Relaxed structures from a DFT study of In on C's site in Si2CN4 (Aea2)

They can include metastable forms and reference structures, such as a clean host or a free molecule. Learned potentials proposed many of the starting structures, and made any amorphous part.

A periodic cell (24 C, 96 N and 48 Si atoms), relaxed in r2SCAN with forces of up to 0.14 eV/Å left:
168
Lattice="0 -13.9259 0 0 0 -14.5487 10.9346 -6.963 -7.2743" pbc="T T T"
N 10.744 -8.196 -21.556
N 10.244 -17.168 -21.076
Si 7.658 -18.097 -19.4
Si 10.394 -16.77 -19.409
Si 8.729 -9.818 -19.407
N 10.738 -15.134 -19.18
N 8.363 -8.186 -19.169
C 8.186 -6.994 -19.185
N 8.008 -5.802 -19.146
N 8.887 -17.143 -18.654
N 10.241 -10.177 -18.654
N 7.503 -10.769 -18.646
Si 8.73 -16.757 -16.985
Si 7.663 -11.115 -16.967
Si 4.931 -9.769 -16.972
Si 10.399 -9.783 -16.986
Si 5.992 -4.138 -16.97
N 8.359 -15.126 -16.753
N 10.757 -8.148 -16.755
C 8.193 -13.933 -16.746
N 8.026 -12.74 -16.681
N 5.299 -8.146 -16.696
C 5.458 -6.952 -16.722
N 5.618 -5.758 -16.685
N 7.509 -17.709 -16.224
N 10.243 -17.106 -16.227
N 6.15 -10.737 -16.225
N 3.417 -10.134 -16.226
N 8.889 -10.146 -16.227
N 4.777 -3.161 -16.227
Si 4.932 -16.719 -14.553
Si 10.397 -16.734 -14.554
Si 0.545 -11.148 -14.552
Si 3.256 -9.771 -14.553
Si 8.735 -9.776 -14.552
Si 7.659 -18.062 -14.547
Si 5.992 -11.084 -14.547
Si 2.213 -4.142 -14.547
N 5.296 -15.092 -14.296
N 10.744 -15.101 -14.305
C 5.455 -13.898 -14.312
N 0.217 -12.783 -14.289
N 5.612 -12.704 -14.267
N 2.852 -8.154 -14.29
N 8.379 -8.145 -14.304
C 2.741 -6.954 -14.311
C 8.193 -6.954 -14.313
N 2.631 -5.754 -14.271
N 8.007 -5.764 -14.264
C 0.012 -0.045 -14.315
N 6.149 -17.683 -13.799
N 8.888 -17.107 -13.798
N 2.051 -10.753 -13.802
N 7.509 -10.733 -13.799
N 4.776 -10.107 -13.804
N 10.248 -10.14 -13.799
N 0.69 -3.814 -13.799
N 3.417 -3.152 -13.799
Si 8.732 -16.753 -12.12
Si 2.212 -11.082 -12.12
Si 7.657 -11.109 -12.125
Si 10.4 -9.789 -12.12
Si 4.935 -9.746 -12.128
Si 0.546 -4.164 -12.118
Si 5.984 -4.115 -12.126
Si 3.263 -2.784 -12.124
N 2.882 -15.088 -11.864
C 2.748 -13.89 -11.875
C 8.185 -13.935 -11.89
N 7.985 -12.746 -11.874
N 5.339 -8.128 -11.872
C 0.015 -6.985 -11.895
C 5.453 -6.928 -11.897
N 5.564 -5.728 -11.862
N 8.383 -15.124 -11.848
N 2.616 -12.693 -11.823
N 10.741 -8.158 -11.84
N 0.229 -5.799 -11.825
N 7.506 -17.716 -11.377
N 10.243 -17.129 -11.371
N 0.691 -10.744 -11.374
N 6.147 -10.721 -11.38
N 8.889 -10.164 -11.372
N 3.415 -10.087 -11.378
N 2.052 -3.756 -11.371
N 4.783 -3.126 -11.376
Si 7.653 -18.092 -9.704
Si 10.403 -16.773 -9.694
Si 4.947 -16.71 -9.696
Si 0.539 -11.1 -9.697
Si 5.973 -11.085 -9.707
Si 8.731 -9.808 -9.695
Si 3.263 -9.735 -9.698
Si 2.218 -4.104 -9.695
C 0.006 -13.92 -9.477
C 5.45 -13.898 -9.465
N 5.527 -12.695 -9.465
C 8.182 -6.991 -9.467
C 2.75 -6.918 -9.451
N 7.997 -5.799 -9.451
N 5.372 -15.101 -9.404
N 10.766 -15.148 -9.421
N 0.189 -12.729 -9.417
N 8.366 -8.182 -9.423
N 2.876 -8.117 -9.414
N 2.627 -5.719 -9.424
N 6.144 -17.711 -8.955
N 8.888 -17.144 -8.951
N 7.497 -10.77 -8.955
N 2.05 -10.713 -8.954
N 10.245 -10.184 -8.954
N 4.781 -10.09 -8.952
N 0.693 -3.769 -8.953
N 3.424 -3.117 -8.95
Si 8.739 -16.782 -7.277
Si 2.209 -11.072 -7.279
Si 7.639 -11.145 -7.281
Si 4.94 -9.756 -7.27
Si 10.394 -9.827 -7.278
Si 0.541 -4.129 -7.277
Si 5.981 -4.13 -7.277
Si 3.267 -2.776 -7.269
N 2.891 -15.082 -6.98
N 8.427 -15.147 -6.997
C 8.181 -13.968 -7.044
C 2.746 -13.886 -7.027
N 7.933 -12.787 -7.031
N 2.601 -12.69 -7.012
N 5.353 -8.144 -6.977
C 0.006 -6.95 -7.046
C 5.456 -6.944 -7.027
N 0.202 -5.761 -7.003
N 5.558 -5.743 -7.013
N 7.506 -17.729 -6.527
N 0.689 -10.727 -6.53
N 6.14 -10.747 -6.524
N 8.883 -10.207 -6.529
N 3.417 -10.095 -6.527
N 2.052 -3.755 -6.529
N 4.783 -3.141 -6.523
Si 0.536 -11.109 -4.86
Si 2.211 -4.122 -4.857
Si 4.944 -16.727 -4.843
Si 5.979 -11.099 -4.847
Si 3.259 -9.753 -4.847
N 5.351 -15.114 -4.558
C 5.46 -13.914 -4.597
N 0.196 -12.743 -4.622
N 5.569 -12.714 -4.572
N 2.864 -8.137 -4.563
C 2.74 -6.938 -4.613
N 2.617 -5.74 -4.6
C 0.001 -0.007 -4.623
N 6.148 -17.72 -4.101
N 2.047 -10.739 -4.109
N 4.777 -10.107 -4.103
N 0.692 -3.79 -4.106
N 3.421 -3.149 -4.102
Si 2.21 -11.107 -2.434
Si 0.542 -4.17 -2.433
Si 3.26 -2.811 -2.424
C 2.739 -13.924 -2.189
N 2.609 -12.727 -2.18
C 0.014 -6.995 -2.195
N 0.199 -5.803 -2.185
N 2.869 -15.121 -2.136
N 0.692 -10.777 -1.68
N 2.053 -3.795 -1.678

A periodic cell (23 C, 1 In, 96 N and 48 Si atoms, charge -3), relaxed in r2SCAN with forces of up to 0.10 eV/Å left:
168
Lattice="0 -13.9259 0 0 0 -14.5487 10.9346 -6.963 -7.2743" pbc="T T T"
N 10.502 -8.011 -21.395
N 10.229 -17.015 -21.07
Si 7.671 -18.096 -19.385
Si 10.37 -16.677 -19.388
Si 8.74 -9.774 -19.434
C 10.878 -13.854 -19.155
N 10.575 -15.019 -19.087
N 8.293 -8.18 -19.094
C 8.191 -6.983 -19.144
N 8.049 -5.785 -19.097
N 7.526 -10.758 -18.665
N 10.243 -10.13 -18.651
N 8.855 -17.094 -18.638
Si 8.714 -16.747 -16.964
Si 7.686 -11.104 -16.993
Si 4.986 -9.763 -17.034
Si 10.418 -9.769 -16.99
N 5.584 -8.173 -16.963
Si 5.974 -4.151 -16.966
C 10.919 -20.873 -16.767
C 5.585 -6.975 -16.833
N 8.317 -15.124 -16.672
C 8.208 -13.924 -16.726
N 8.107 -12.723 -16.709
N 10.81 -8.151 -16.69
N 5.62 -5.779 -16.667
N 3.468 -9.937 -16.254
N 7.503 -17.722 -16.219
N 10.232 -17.098 -16.216
N 6.169 -10.76 -16.248
N 8.902 -10.127 -16.235
N 4.782 -3.176 -16.219
In 1.192 -13.955 -14.673
Si 4.951 -16.71 -14.56
Si 5.995 -11.094 -14.571
Si 8.745 -9.793 -14.558
Si 3.416 -9.399 -14.594
N 3.729 -7.71 -14.624
Si 2.187 -3.991 -14.562
Si 7.651 -18.081 -14.547
Si 10.395 -16.768 -14.541
Si 0.801 -10.685 -14.461
C 3.146 -6.662 -14.464
N 5.459 -15.119 -14.294
C 5.527 -13.915 -14.32
C 10.931 -13.944 -14.306
N 5.635 -12.716 -14.262
N 8.379 -8.168 -14.261
C 8.204 -6.976 -14.309
N 8.036 -5.784 -14.295
N 2.599 -5.606 -14.263
N 10.762 -15.137 -14.243
N 6.136 -17.733 -13.797
N 8.879 -17.126 -13.788
N 7.534 -10.772 -13.827
N 4.824 -10.1 -13.825
N 10.261 -10.148 -13.808
N 0.67 -3.715 -13.826
N 3.423 -3.035 -13.8
N 1.321 -12.086 -13.684
N 2.041 -9.748 -13.704
Si 2.072 -11.165 -12.36
Si 7.674 -11.127 -12.151
Si 0.544 -4.082 -12.169
Si 8.726 -16.777 -12.108
Si 4.904 -9.837 -12.132
Si 10.409 -9.783 -12.127
Si 5.988 -4.187 -12.126
Si 3.284 -2.732 -12.108
C 8.196 -13.956 -11.905
N 8.071 -12.758 -11.906
N 10.75 -8.146 -11.882
C 5.464 -7.016 -11.867
N 5.63 -5.817 -11.871
N 0.222 -5.718 -11.871
N 8.321 -15.155 -11.845
N 3.01 -15.041 -11.796
N 5.302 -8.207 -11.797
C 2.782 -13.849 -11.651
N 2.573 -12.68 -11.467
N 7.514 -17.763 -11.377
N 10.245 -17.103 -11.361
N 6.16 -10.792 -11.402
N 0.678 -10.621 -11.368
N 3.415 -10.248 -11.428
N 8.891 -10.165 -11.399
N 2.052 -3.719 -11.388
N 4.789 -3.207 -11.368
Si 3.24 -9.867 -9.783
Si 7.693 -18.103 -9.696
Si 4.945 -16.795 -9.693
Si 10.424 -16.718 -9.682
Si 5.994 -11.15 -9.729
Si 0.52 -11.084 -9.748
Si 8.723 -9.806 -9.715
Si 2.198 -4.173 -9.738
C 2.722 -7.014 -9.551
N 10.695 -15.054 -9.465
C 5.487 -13.981 -9.465
N 5.669 -12.791 -9.473
N 0.082 -12.709 -9.489
N 2.893 -8.207 -9.52
N 8.247 -8.19 -9.549
C 8.176 -6.992 -9.492
N 2.554 -5.814 -9.521
N 5.311 -15.173 -9.395
N 8.079 -5.791 -9.406
N 6.168 -17.762 -8.952
N 8.895 -17.114 -8.96
N 7.501 -10.781 -8.973
N 4.753 -10.214 -8.982
N 10.221 -10.109 -8.955
N 0.696 -3.793 -8.957
N 3.43 -3.246 -8.951
N 2.017 -10.763 -8.949
Si 8.725 -16.77 -7.28
Si 2.181 -11.131 -7.286
Si 7.675 -11.134 -7.292
Si 4.918 -9.845 -7.31
Si 10.373 -9.583 -7.252
Si 0.543 -4.154 -7.28
Si 6.013 -4.197 -7.274
Si 3.276 -2.863 -7.282
N 2.92 -15.15 -7.055
N 8.206 -15.171 -7.073
C 2.732 -13.959 -7.066
C 8.125 -13.97 -7.09
N 8.023 -12.77 -7.057
N 5.299 -8.211 -7.083
C 5.475 -7.02 -7.077
N 2.544 -12.768 -7.029
N 0.163 -5.786 -7.033
N 5.644 -5.827 -7.018
N 6.137 -10.805 -6.556
N 7.521 -17.761 -6.522
N 0.677 -10.767 -6.511
N 3.408 -10.175 -6.542
N 8.865 -10.189 -6.533
N 2.048 -3.8 -6.519
N 4.779 -3.249 -6.534
Si 4.944 -16.765 -4.863
Si 6.016 -11.142 -4.869
Si 3.277 -9.79 -4.864
Si 0.558 -11.092 -4.814
Si 2.219 -4.118 -4.823
N 5.43 -15.157 -4.748
C 5.537 -13.96 -4.667
N 2.995 -8.127 -4.663
C 0.012 -13.918 -4.603
N 5.698 -12.77 -4.568
N 0.187 -12.726 -4.558
C 2.787 -6.941 -4.639
N 2.589 -5.751 -4.57
N 6.142 -17.75 -4.1
N 2.041 -10.67 -4.075
N 4.791 -10.183 -4.142
N 0.694 -3.769 -4.096
N 3.43 -3.135 -4.106
Si 2.295 -11.078 -2.37
Si 0.544 -4.065 -2.394
Si 3.291 -2.614 -2.43
N 3.201 -14.91 -2.324
N 2.836 -12.625 -2.258
C 0.01 -6.908 -2.188
N 0.255 -5.727 -2.14
C 2.625 -13.842 -1.835
N 2.046 -3.619 -1.684
N 0.739 -10.652 -1.646

A periodic cell (11 C, 1 In, 48 N and 24 Si atoms, charge -3), relaxed in r2SCAN with forces of up to 0.16 eV/Å left:
84
Lattice="10.9346 0 0 5.4673 -6.963 -7.2743 5.4673 6.963 -7.2743" pbc="T T T"
C 16.434 -0.037 -14.374
In 11.092 -0.014 -12.629
C 19.027 -0.094 -11.894
N 18.961 1.115 -11.884
N 19.1 -1.297 -11.85
N 14.039 -1.108 -11.825
C 13.895 0.099 -11.704
N 13.75 1.284 -11.549
C 11.003 -0.003 -10.23
Si 10.46 -2.719 -9.776
Si 11.432 2.743 -9.769
Si 14.141 4.087 -9.764
Si 13.126 -4.152 -9.74
Si 7.727 -4.133 -9.652
Si 15.902 -2.886 -9.662
Si 16.877 2.82 -9.669
Si 8.719 4.126 -9.707
N 10.945 -1.161 -9.63
N 11.055 1.139 -9.611
N 16.276 -1.242 -9.398
C 16.428 -0.04 -9.417
N 16.597 1.154 -9.376
N 11.617 -3.797 -8.986
N 14.363 -3.227 -8.961
N 8.922 -3.065 -8.992
N 12.932 3.142 -8.962
N 7.471 3.215 -8.953
N 10.213 3.728 -8.952
N 15.653 3.788 -8.965
N 17.118 -3.856 -8.899
Si 11.456 -4.163 -7.317
Si 14.178 -2.877 -7.287
Si 8.879 -2.543 -7.338
N 9.051 -0.849 -7.27
Si 13.098 2.763 -7.308
Si 7.63 2.917 -7.265
Si 10.408 4.104 -7.295
Si 15.816 4.327 -7.266
N 11.052 -5.797 -7.063
Si 6.199 -3.961 -7.147
N 13.69 -1.275 -7.061
C 13.559 -0.077 -7.086
C 8.528 0.226 -7.134
N 10.893 5.722 -7.081
N 13.435 1.12 -7.036
N 16.078 5.912 -7.02
N 8.027 1.308 -6.937
N 6.109 3.211 -6.56
N 12.981 -3.881 -6.539
N 10.287 -3.188 -6.543
N 15.683 -3.161 -6.54
N 7.526 -3.05 -6.502
N 11.583 3.109 -6.51
N 14.301 3.696 -6.539
N 8.876 3.882 -6.522
N 6.611 -5.282 -6.199
Si 7.54 -4.199 -5.064
Si 13.11 -4.21 -4.85
Si 4.898 -2.789 -4.86
Si 5.995 2.85 -4.902
Si 14.155 4.061 -4.886
Si 10.366 -2.898 -4.846
Si 11.455 2.746 -4.831
Si 8.767 4.212 -4.832
N 5.044 -1.105 -4.656
N 10.85 -1.279 -4.565
C 10.949 -0.08 -4.597
C 5.409 0.043 -4.649
N 11.054 1.124 -4.566
N 5.755 1.198 -4.589
N 8.853 -3.204 -4.155
N 11.591 -3.882 -4.1
N 6.171 -3.598 -4.08
N 3.382 -3.221 -4.109
N 12.969 3.086 -4.077
N 7.5 3.269 -4.124
N 4.735 3.729 -4.143
N 10.259 3.734 -4.073
N 8.236 -1.229 -2.274
C 8.15 -0.03 -2.283
N 8.039 1.177 -2.26
N 2.936 -1.185 -2.194
C 2.82 0.016 -2.177
N 2.745 1.221 -2.125

A periodic cell (11 C, 1 In, 48 N and 24 Si atoms, charge -2, atomic moments summing to 0.6 μB), relaxed in r2SCAN with forces of up to 0.15 eV/Å left:
84
Lattice="10.9346 0 0 5.4673 -6.963 -7.2743 5.4673 6.963 -7.2743" pbc="T T T"
C 16.379 0.058 -14.343
C 13.703 0.065 -11.858
N 13.869 -1.132 -11.816
N 18.796 1.126 -11.8
N 13.517 1.255 -11.834
C 19.116 -0.046 -11.713
N 19.375 -1.208 -11.536
Si 7.745 -4.022 -9.778
Si 10.475 -2.81 -9.753
Si 11.427 2.841 -9.786
Si 8.745 4.202 -9.751
Si 13.2 -4.158 -9.702
Si 15.928 -2.795 -9.696
C 10.894 0.031 -9.659
N 10.872 1.236 -9.748
Si 16.965 2.852 -9.708
Si 14.176 4.094 -9.678
N 10.914 -1.172 -9.535
C 16.439 0.031 -9.452
N 16.159 -1.138 -9.422
N 16.706 1.206 -9.416
N 11.693 -3.756 -8.951
N 17.184 -3.703 -8.974
N 14.421 -3.212 -8.954
N 8.976 -3.118 -8.961
N 12.949 3.069 -8.993
N 7.53 3.269 -8.964
N 10.255 3.834 -8.977
N 15.687 3.708 -8.933
N 12.637 0.837 -7.412
Si 6.008 -4.14 -7.276
Si 11.503 -4.105 -7.279
Si 14.246 -2.858 -7.277
Si 8.791 -2.766 -7.296
Si 12.981 2.511 -7.335
Si 7.733 2.86 -7.305
Si 10.421 4.191 -7.3
C 13.199 -0.217 -7.221
N 8.331 1.276 -7.153
Si 15.66 3.692 -7.194
C 8.362 0.07 -7.115
N 10.988 -5.702 -7.034
N 13.71 -1.279 -6.987
N 8.41 -1.132 -7.024
N 10.813 5.819 -7.047
In 5.864 6.478 -6.877
N 5.311 -5.551 -6.845
N 7.581 -3.73 -6.557
N 15.799 -2.956 -6.579
N 13.04 -3.87 -6.534
N 10.319 -3.084 -6.528
N 14.362 2.845 -6.454
N 6.214 3.015 -6.544
N 11.606 3.217 -6.547
N 8.895 3.89 -6.537
N 15.231 5.122 -6.419
Si 14.407 4.231 -5.085
Si 7.692 -4.075 -4.89
Si 4.93 -2.763 -4.892
Si 11.553 2.923 -4.851
Si 13.152 -4.212 -4.849
Si 10.436 -2.743 -4.84
Si 6.1 2.767 -4.841
Si 8.785 4.205 -4.847
N 10.777 -1.107 -4.554
C 10.972 0.088 -4.588
N 11.161 1.278 -4.559
N 5.114 -1.139 -4.455
C 5.519 -0.007 -4.518
N 5.937 1.121 -4.499
N 13.053 3.317 -4.159
N 6.198 -3.655 -4.142
N 11.646 -3.726 -4.103
N 3.448 -3.234 -4.127
N 8.921 -3.139 -4.102
N 7.604 3.201 -4.102
N 4.856 3.674 -4.101
N 10.304 3.868 -4.113
N 2.917 -1.121 -2.294
C 2.798 0.085 -2.313
N 2.68 1.283 -2.283
N 8.29 -1.243 -2.152
C 8.181 -0.041 -2.189
N 8.048 1.159 -2.187

A periodic cell (11 C, 1 In, 48 N and 24 Si atoms, charge +3), relaxed in HSE06 with forces of up to 0.15 eV/Å left:
84
Lattice="10.9346 0 0 5.4673 -6.963 -7.2743 5.4673 6.963 -7.2743" pbc="T T T"
C 16.179 0.107 -14.328
N 13.742 -1.137 -12.074
N 19.421 -1.079 -12.039
C 19.184 0.094 -11.959
N 18.956 1.268 -11.848
C 13.684 0.025 -11.695
N 13.59 1.19 -11.475
Si 7.631 -4.126 -9.797
Si 13.132 -4.115 -9.659
Si 10.364 -2.809 -9.684
Si 15.859 -2.782 -9.701
Si 11.381 2.821 -9.656
Si 16.899 2.807 -9.74
Si 8.662 4.168 -9.704
Si 14.127 4.198 -9.695
C 16.416 0.005 -9.472
N 16.5 1.201 -9.455
N 10.608 -1.16 -9.405
N 16.33 -1.191 -9.438
C 10.788 0.028 -9.399
N 10.953 1.219 -9.341
N 17.052 -3.841 -8.987
N 7.49 3.13 -8.96
N 12.92 3.193 -8.966
N 15.661 3.775 -9
N 10.192 3.89 -8.961
N 11.609 -3.748 -8.935
N 8.864 -3.298 -8.933
N 14.345 -3.112 -8.947
Si 15.765 4.032 -7.351
Si 5.992 -4.211 -7.331
Si 11.49 -4.08 -7.262
Si 8.73 -2.928 -7.277
Si 14.222 -2.763 -7.27
Si 7.707 2.677 -7.319
Si 13.049 2.834 -7.293
Si 10.312 4.248 -7.291
N 10.121 5.982 -7.059
N 11.173 -5.768 -7.001
N 8.099 -1.383 -6.952
N 14.023 -1.11 -6.97
C 8.011 -0.179 -7.021
C 13.663 0.04 -7.009
N 7.896 1.023 -7.044
N 13.311 1.19 -7
In 7.624 6.255 -7.015
N 6.995 -5.532 -6.944
N 14.317 3.764 -6.552
N 6.061 4.878 -6.602
N 7.581 -4.116 -6.457
N 12.982 -3.704 -6.522
N 15.719 -3.321 -6.518
N 10.233 -3.17 -6.516
N 6.221 3.291 -6.492
N 11.583 3.386 -6.543
N 8.828 3.736 -6.526
Si 11.419 2.927 -4.889
Si 14.194 4.227 -4.885
Si 13.112 -4.075 -4.847
Si 4.94 -2.835 -4.848
Si 10.372 -2.728 -4.847
N 5.597 1.184 -4.785
Si 5.958 2.818 -4.78
Si 8.683 4.116 -4.832
Si 7.66 -4.191 -4.679
N 5.385 -1.208 -4.69
C 5.488 -0.015 -4.748
C 10.885 0.099 -4.701
N 11.065 1.286 -4.721
N 10.706 -1.088 -4.636
N 6.106 -3.834 -4.068
N 11.591 -3.709 -4.109
N 3.39 -3.072 -4.107
N 8.835 -3.092 -4.107
N 7.472 3.2 -4.062
N 12.916 3.339 -4.138
N 4.726 3.773 -4.078
N 10.194 3.854 -4.102
N 2.574 1.156 -2.632
C 2.64 0.004 -2.406
C 8.202 0.038 -2.12
N 8.054 1.226 -2.134
N 2.655 -1.164 -1.978
N 8.358 -1.152 -2.036

A periodic cell (11 C, 1 In, 48 N and 24 Si atoms, charge +2, net moment 1 μB), relaxed in HSE06 with forces of up to 0.19 eV/Å left:
84
Lattice="10.9346 0 0 5.4673 -6.963 -7.2743 5.4673 6.963 -7.2743" pbc="T T T"
C 16.341 0.081 -14.313
N 13.725 -1.054 -12.242
N 19.429 -1.11 -12.068
C 19.194 0.065 -11.98
C 13.698 0.121 -11.871
N 18.966 1.239 -11.857
N 13.613 1.284 -11.67
Si 7.647 -4.081 -9.758
Si 13.134 -4.104 -9.677
Si 10.376 -2.81 -9.696
Si 15.879 -2.819 -9.677
Si 11.379 2.825 -9.695
Si 16.897 2.791 -9.736
Si 8.67 4.194 -9.698
Si 14.111 4.193 -9.688
N 10.717 -1.167 -9.506
C 10.836 0.026 -9.473
N 16.321 -1.21 -9.408
C 16.438 -0.019 -9.437
N 10.95 1.221 -9.396
N 16.557 1.176 -9.413
N 17.074 -3.861 -8.959
N 7.466 3.194 -8.957
N 12.9 3.183 -8.962
N 15.631 3.719 -8.993
N 10.186 3.861 -8.965
N 11.613 -3.75 -8.939
N 8.872 -3.208 -8.93
N 14.359 -3.148 -8.943
Si 6.066 -4.275 -7.27
Si 11.477 -4.08 -7.257
Si 8.732 -2.823 -7.262
Si 14.245 -2.819 -7.262
Si 7.702 2.767 -7.315
Si 12.988 2.754 -7.298
Si 15.682 3.906 -7.338
Si 10.34 4.236 -7.298
In 7.259 6.189 -7.067
N 11.195 -5.735 -6.982
N 8.338 -1.191 -7.046
N 14.028 -1.16 -6.984
C 8.168 -0.014 -7.035
C 13.638 -0.027 -7.033
N 13.254 1.113 -7.036
N 7.989 1.176 -6.968
N 10.483 5.9 -7.048
N 6.248 -5.944 -6.936
N 8.804 3.852 -6.553
N 7.535 -3.781 -6.481
N 12.975 -3.703 -6.514
N 15.72 -3.35 -6.525
N 10.243 -3.139 -6.509
N 6.178 3.219 -6.485
N 11.53 3.269 -6.538
N 14.247 3.661 -6.532
N 5.917 4.751 -6.51
Si 13.117 -4.098 -4.85
Si 4.924 -2.849 -4.879
Si 11.396 2.909 -4.861
Si 8.686 4.208 -4.854
Si 14.18 4.186 -4.881
Si 7.658 -4.059 -4.797
Si 10.386 -2.731 -4.837
Si 5.975 2.801 -4.763
N 5.336 -1.211 -4.701
C 5.509 -0.029 -4.703
N 5.688 1.161 -4.671
N 10.799 -1.11 -4.583
C 10.916 0.085 -4.618
N 11.044 1.279 -4.595
N 6.12 -3.792 -4.085
N 11.591 -3.742 -4.106
N 3.383 -3.081 -4.098
N 8.844 -3.043 -4.095
N 7.474 3.284 -4.068
N 12.899 3.327 -4.116
N 4.703 3.709 -4.074
N 10.186 3.882 -4.1
N 2.652 1.199 -2.491
C 2.708 0.043 -2.286
N 8.042 1.219 -2.219
C 8.198 0.034 -2.14
N 8.362 -1.153 -2.005
N 2.693 -1.142 -1.888

A periodic cell (11 C, 1 In, 48 N and 24 Si atoms, charge +1), relaxed in HSE06:
84
Lattice="10.9346 0 0 5.4673 -6.963 -7.2743 5.4673 6.963 -7.2743" pbc="T T T"
C 16.369 0.066 -14.307
N 13.766 -1.08 -12.101
N 19.449 -1.125 -12.083
C 19.209 0.047 -11.978
C 13.701 0.106 -11.852
N 18.968 1.214 -11.827
N 13.592 1.282 -11.686
Si 7.665 -4.058 -9.74
Si 13.13 -4.13 -9.68
Si 10.393 -2.793 -9.699
Si 15.88 -2.84 -9.67
Si 11.389 2.843 -9.709
Si 16.925 2.78 -9.728
Si 8.684 4.222 -9.7
Si 14.126 4.171 -9.698
N 10.768 -1.152 -9.545
C 10.86 0.043 -9.501
N 16.221 -1.198 -9.43
C 16.428 -0.022 -9.436
N 10.947 1.239 -9.41
N 16.637 1.162 -9.385
N 17.107 -3.812 -8.95
N 7.483 3.223 -8.958
N 12.907 3.185 -8.961
N 15.642 3.689 -8.991
N 10.201 3.873 -8.963
N 11.618 -3.74 -8.936
N 8.886 -3.153 -8.935
N 14.366 -3.208 -8.937
Si 6.032 -4.313 -7.257
Si 11.444 -4.085 -7.258
Si 14.229 -2.866 -7.261
Si 8.717 -2.792 -7.259
Si 13.002 2.733 -7.304
Si 7.743 2.816 -7.316
Si 15.698 3.894 -7.338
Si 10.383 4.22 -7.286
N 8.338 -1.151 -7.053
C 13.611 -0.063 -7.064
N 13.301 1.098 -7.079
In 6.897 6.437 -7.121
N 5.763 -5.918 -6.966
N 11.01 -5.706 -7.011
N 13.924 -1.216 -7.003
C 8.195 0.029 -7.047
N 8.044 1.223 -6.984
N 10.762 5.835 -7.005
N 7.531 -3.757 -6.502
N 12.965 -3.775 -6.517
N 15.718 -3.284 -6.522
N 10.246 -3.092 -6.513
N 6.209 3.231 -6.487
N 11.539 3.195 -6.535
N 14.264 3.638 -6.535
N 8.853 3.867 -6.542
N 5.918 4.753 -6.506
Si 4.916 -2.833 -4.879
Si 14.197 4.169 -4.886
Si 7.654 -4.081 -4.831
Si 13.118 -4.126 -4.844
Si 10.388 -2.744 -4.831
Si 5.996 2.809 -4.767
Si 11.418 2.883 -4.847
Si 8.707 4.214 -4.849
N 5.3 -1.191 -4.653
C 5.494 -0.014 -4.698
N 5.691 1.172 -4.713
C 10.945 0.061 -4.574
N 11.098 1.25 -4.553
N 10.807 -1.132 -4.534
N 6.127 -3.763 -4.093
N 11.589 -3.769 -4.106
N 3.377 -3.097 -4.099
N 8.848 -3.065 -4.103
N 7.496 3.261 -4.072
N 12.922 3.319 -4.115
N 4.724 3.715 -4.075
N 10.205 3.851 -4.095
N 2.703 1.24 -2.452
C 2.754 0.072 -2.284
N 7.96 1.174 -2.244
C 8.194 0.005 -2.145
N 8.42 -1.171 -2.005
N 2.728 -1.118 -1.943

A periodic cell (11 C, 1 In, 48 N and 24 Si atoms, net moment 1 μB), relaxed in HSE06 with forces of up to 0.14 eV/Å left:
84
Lattice="10.9346 0 0 5.4673 -6.963 -7.2743 5.4673 6.963 -7.2743" pbc="T T T"
C 16.401 -0.009 -14.335
In 10.854 -0.014 -13.963
N 13.278 1.145 -12.061
N 19.473 -1.165 -11.982
C 13.645 0.001 -11.951
C 19.15 -0.007 -11.908
N 13.966 -1.143 -11.83
N 18.882 1.16 -11.829
Si 7.669 -4.122 -9.706
Si 13.177 -4.132 -9.701
Si 10.439 -2.856 -9.724
Si 15.854 -2.768 -9.742
Si 11.446 2.824 -9.711
Si 16.932 2.837 -9.707
Si 8.7 4.141 -9.684
Si 14.218 4.135 -9.678
N 10.759 -1.201 -9.524
N 16.175 -1.142 -9.504
C 10.945 -0.015 -9.532
C 16.366 0.036 -9.533
N 11.13 1.171 -9.512
N 16.553 1.213 -9.52
N 17.133 -3.611 -8.966
N 8.938 -3.232 -8.958
N 12.954 3.21 -8.958
N 11.666 -3.781 -8.941
N 14.37 -3.141 -8.949
N 7.501 3.163 -8.936
N 15.714 3.746 -8.921
N 10.218 3.767 -8.945
Si 11.498 -4.159 -7.274
Si 5.935 -3.833 -7.291
Si 8.761 -2.846 -7.295
Si 14.157 -2.743 -7.282
Si 7.701 2.711 -7.279
Si 13.126 2.839 -7.287
Si 10.372 4.137 -7.273
N 15.846 -5.185 -7.194
N 8.391 1.169 -7.168
Si 15.994 3.925 -7.206
N 13.549 -1.182 -7.104
C 8.386 -0.026 -7.129
C 13.523 0.016 -7.096
N 11.151 -5.793 -7.032
N 8.408 -1.221 -7.048
N 13.467 1.209 -7.043
N 10.717 5.776 -7.04
N 5.98 5.183 -6.627
N 13.013 -3.797 -6.518
N 7.48 -3.731 -6.537
N 10.251 -3.226 -6.52
N 15.715 -2.802 -6.498
N 6.137 2.68 -6.542
N 11.62 3.207 -6.527
N 14.391 3.728 -6.538
N 8.856 3.775 -6.53
Si 7.627 -4.128 -4.869
Si 10.384 -2.821 -4.853
Si 11.478 2.824 -4.858
Si 14.255 4.112 -4.877
Si 8.734 4.163 -4.87
Si 13.123 -4.149 -4.843
Si 4.9 -2.725 -4.784
Si 6.048 2.716 -4.823
N 10.67 -1.169 -4.624
C 10.918 0.005 -4.641
N 11.164 1.179 -4.607
N 5.197 -1.161 -4.271
C 5.494 -0.002 -4.304
N 5.794 1.151 -4.24
N 6.123 -3.754 -4.115
N 11.625 -3.742 -4.1
N 3.403 -3.203 -4.085
N 8.884 -3.235 -4.086
N 7.53 3.221 -4.097
N 12.99 3.215 -4.108
N 4.802 3.695 -4.109
N 10.245 3.772 -4.12
N 2.842 -1.185 -2.187
N 8.449 -1.175 -2.156
C 2.645 -0.003 -2.191
C 8.266 0.012 -2.215
N 8.106 1.199 -2.211
N 2.421 1.18 -2.134
